Calculated properties

1. C10H9BrClNO2 (P2_1), external pressure of 4 GPa: HSE06+D3 mean atomic volume 9.1 Å³ per atom; vs measured: C10H9BrClNO2 (P21) at ambient pressure: volume = 10.69 Å³/atom (110 K, diffraction)
2. Nb2Co2In (P4/mbm), uniaxial strain ∥ [100]: +3%: DFT-PBEsol mean atomic volume 15.0 Å³ per atom
3. ordered AgInTe1.5Se0.5 (Pc): DFT (r2SCAN) mean atomic volume 32.5 Å³ per atom
4. SnCd2ZnSe4 (P1): PET-OMAD-S+D3(BJ) (machine-learned potential) mean atomic volume 25.2 Å³ per atom